crystal  symmetry  measured  theory  volume [Å³ per atom]
Zr3Si2B4  #71  -  GGA-PBE  12.9
Cs3Mo2Cl9  #160  Cs3Mo2Cl9 (P63/mmc): volume 29.37 Å³/atom (diffraction)  GGA-PBE  31.7
Li7NdC2  #123  -  r²SCAN+rVV10  20.5
Mg3W2B10  C2/m  -  GGA-PBE  9.0